{"compound": "rhombohedral Mg1 Pb4 S5", "space_group": "No. 166", "method": "r2SCAN", "conduction-band effective mass [m0]": 0.28}
{"compound": "monoclinic C2 Ca1 Mg1 N4", "space_group": "No. 10", "method": "LDA", "theoretical E_gap [eV]": 3.4}
{"compound": "rhombohedral Al1 Ga2 Y4", "space_group": "No. 166", "method": "HSE06", "E_form [eV/atom]": -0.5}
{"compound": "Hf2MoAg", "space_group": "P4/mmm", "method": "SCAN", "volume per atom [Å^3/atom]": 18}
{"compound": "tetragonal Cl2 F2 K1 Ni1", "space_group": "No. 123", "system": "on the lattice of KTiF2Cl2", "method": "PET-OMat-S (machine-learned potential)", "lowest optical phonon frequency at Γ (imaginary shown as negative) [cm-1]": 69.06}
{"compound": "Na3InP2", "space_group": "Ibam", "system": "-1% biaxial strain in the (001) plane", "method": "WC", "volume per atom [Å^3/atom]": 24, "measured": "unstrained Na3InP2 (P21/c): volume = 22.15 Å³/atom (diffraction)"}
{"compound": "tetragonal Al3 Ni2 Ti1", "space_group": "No. 123", "system": "on the lattice of CoNi2Al3", "method": "PBEsol", "average DOS within approximately ±0.2 eV of the Fermi level [states/eV per atom]": 0.453}
{"compound": "cubic Ba1 Ca2 Mg1", "space_group": "No. 225", "method": "rev-vdW-DF2", "remark": "doubtful", "mean carrier speed at the Fermi energy [10⁵ m/s]": 3.619}
{"compound": "tetragonal Al1 B1 In2 N4", "space_group": "No. 82", "system": "+2% uniaxial strain along [110], other dimensions held", "method": "r2SCAN", "average nearest-neighbor distance [Å]": 1.798, "distance from indium to the closest atom in its first coordination shell [Å]": 2.161, "distance from indium to the furthest atom in its first coordination sphere [Å]": 2.226}
{"compound": "monoclinic Co1 Cu2 S4 Si1", "space_group": "No. 7", "method": "r2SCAN+rVV10", "remark": "not the ground state; doubtful", "hole eff. mass (directional harmonic avg.) [m0]": 0.751}
{"compound": "orthorhombic Ag1 Pd1 Rh1 Ti1", "space_group": "No. 47", "method": "optPBE-vdW", "volume per atom [Å^3/atom]": 15}
{"compound": "hexagonal Ge1 Ir1 Ti1", "space_group": "No. 194", "method": "HSE06", "theoretical E_gap [eV]": 0.0, "measured": "Ge1 Ir1 Ti1 (Pnma): band gap = 0 eV (a metal, no gap)"}
{"compound": "monoclinic Si", "space_group": "No. 12", "system": "+1% uniaxial strain along [100]", "method": "spline MEAM (force field)", "elastic strain energy [meV/atom]": 0.642, "stress along the uniaxial loading direction (positive for tension) [GPa]": 1.028}
{"compound": "trigonal Mg1 Se3 Zn2", "space_group": "No. 156", "method": "BEEF-vdW", "conduction-band effective mass [m0]": 0.12}
{"compound": "trigonal Au2 Ca1 P2 Sr1", "space_group": "No. 164", "method": "HSE06", "theoretical E_gap [eV]": 0.0}
{"compound": "stishovite (SiO2)", "space_group": "P42/mnm", "system": "-2% uniaxial strain along [100]", "method": "PBEsol", "lowest optical phonon frequency at Γ (imaginary shown as negative) [cm-1]": 220.8, "isotropic average of the lattice thermal conductivity tensor at 300 K [W/(m K)]": 88.45, "phonon thermal conductivity perpendicular to the c-axis at 300 K [W/(m K)]": 71.13, "κL along the c axis at 300 K [W/(m K)]": 123.1, "mean phonon thermal conductivity κph at 300 K, excluding phonon-isotope scattering [W/(m K)]": 90.54, "measured": "unstrained SiO2 (P42/mnm): thermal conductivity = 80 W/(m K) (single crystal, 295 K, time-domain thermoreflectance)"}